Q: What does optB88-vdW give for the cesium indium selenide CsInSe<sub>2</sub> (space group #15)?
A: The volume is 37.0 Å³ per atom.

Q: What does r²SCAN+D3(BJ) give for I<sub>2</sub>BrF (space group #12)?
A: The mean distance from Br to its 2 nearest neighbours is 2.664 Å and the mean distance from F to its 2 nearest neighbours is 2.209 Å.

Task: estimate the LDA result for the zirconium aluminum silicide ZrAl<sub>2</sub>Si (space group #139).
Answer: formation energy -0.52 eV per atom

Q: What does r²SCAN+rVV10 give for ScGeSb (space group P4/nmm)?
A: The formation energy is -0.57 eV per atom.

Task: estimate the LAK result for the Ta-Cu compound TaCu<sub>3</sub> (space group #194).
Answer: formation energy 0.21 eV per atom

Task: estimate the MEAM (force field) result for the Mo-Pt compound MoPt<sub>4</sub> (space group #87) (-1% biaxial strain in the (001) plane).
Answer: lowest optical phonon at the zone centre (negative if imaginary) 108.1 cm⁻¹

Q: What does r2SCAN give for RbAlC<sub>2</sub>O<sub>6</sub> (space group #148)?
A: The electron effective mass is 1.39 electron masses.

Q: What does BLYP+D3(BJ) give for Ba<sub>2</sub>GeSiN<sub>4</sub> (space group #82) (remark: doubtful: it includes the strain energy of another functional's geometry)?
A: The formation energy is -1.15 eV per atom.

Q: What does PBEsol give for LuCuGe (space group P63mc)?
A: The formation energy is -0.69 eV per atom.

Q: What does HSE06 give for Sc<sub>6</sub>SiGeC<sub>2</sub> (space group #225)?
A: The volume is 17.3 Å³ per atom.

Q: What does HSE06 give for the indium gallium aluminum phosphide InGa<sub>2</sub>AlP<sub>4</sub> (space group #111) (+0.5% biaxial strain in the (001) plane)?
A: The calculated smallest direct gap is 2.173 eV.

Q: What does PET-MAD-S 1.6 (machine-learned potential) give for the Ir-Cu compound IrCu<sub>8</sub> (space group #139) (-1.5% uniaxial strain along [110])?
A: The lowest optical phonon at the zone centre (negative if imaginary) is 118.8 cm⁻¹.

Q: What does PBEsol give for BaGaPO (space group P3m1)?
A: The volume is 21.3 Å³ per atom.

Task: estimate the mTASK result for InGeO3 (space group P-31m).
Answer: electron effective mass 0.26 electron masses

Q: What does AM05 give for the manganese silicide Mn<sub>3</sub>Si (space group #221)?
A: The magnetic moment is 1.26 μB per atom.

Q: What does PBE0 give for Be<sub>2</sub>ZnSSe<sub>2</sub> (space group #36)?
A: The volume is 17.9 Å³ per atom.

Q: What does rVV10 give for 1T-NbSe2 (space group P-3m1)?
A: The density of states within about 0.2 eV of the Fermi level is 0.647 states/eV per atom and the mean Fermi velocity is 4.281 10⁵ m/s.

Task: estimate the MACE-MPA-0 (machine-learned potential) result for ordered Si<sub>0.5</sub>Sn<sub>0.5</sub> (space group #186) (-1.5% biaxial strain in the (0001) plane, other dimensions held).
Answer: lowest optical phonon at the zone centre (negative if imaginary) 34.62 cm⁻¹

Q: What does DD-r²SCANH+SOC give for the gallium scandium indium nitride GaSc<sub>3</sub>InN<sub>5</sub> (space group #44)?
A: The calculated smallest direct gap is 2.377 eV.

Task: estimate the DD-r²SCANH result for Cs<sub>2</sub>Ca<sub>2</sub>AsP (space group #99).
Answer: calculated smallest direct gap 2.955 eV

Q: What does SevenNet-0 (machine-learned potential) give for the Mo-Ni compound MoNi<sub>5</sub> (space group #65)?
A: The lowest optical phonon at the zone centre (negative if imaginary) is 164.7 cm⁻¹.

Q: What does MS0 give for InGaPSb (space group Pmm2) (+1% biaxial strain in the (100) plane)?
A: The energy relative to the unstrained cell is 2.213 meV/atom and the mean in-plane stress, positive in tension is 1.272 GPa.

Q: What does HSE06 give for the Rh-Ni-Mg compound RhNi<sub>2</sub>Mg<sub>3</sub> (space group #123)?
A: The volume is 14.1 Å³ per atom.

Q: What does rVV10 give for the hafnium tungsten selenide HfWSe<sub>4</sub> (space group #12) (remark: without LO-TO splitting)?
A: The highest zone-center phonon is 233 cm⁻¹.

Experiment gives HfSe2 (1T octahedral layered, P-3m1) a band gap of 1.13 eV.
Q: What does HSE12 give for the hafnium selenide HfSe<sub>2</sub> (space group #186)?
A: The calculated band gap is 1.46 eV.

Task: estimate the SCAN result for the silver iridium sulfide AgIrS<sub>2</sub> (space group #166).
Answer: calculated smallest direct gap 0.767 eV

Task: estimate the SevenNet-0 (machine-learned potential) result for Ba<sub>2</sub>InPO<sub>6</sub> (space group #225) (on the lattice of Ba2InSbO6).
Answer: lowest optical phonon at the zone centre (negative if imaginary) -316.8 cm⁻¹

Q: What does GAM give for the vanadium molybdenum germanide VMoGe<sub>4</sub> (space group #12)?
A: The volume is 14.4 Å³ per atom.

Task: estimate the r2SCAN result for GePb<sub>5</sub>C<sub>2</sub> (space group #156).
Answer: volume 26.1 Å³ per atom

Task: estimate the r2SCAN result for ordered Sn<sub>0.125</sub>Ge<sub>0.125</sub>Si<sub>0.75</sub> (space group #25).
Answer: volume 22.0 Å³ per atom

Q: What does HSE06 give for YRhPO (space group #129) (remark: doubtful: it includes the strain energy of another functional's geometry)?
A: The formation energy is -2.23 eV per atom.

Q: What does r2SCAN give for MgZn<sub>3</sub>STe<sub>3</sub> (space group #25)?
A: The static dielectric constant is 9.9.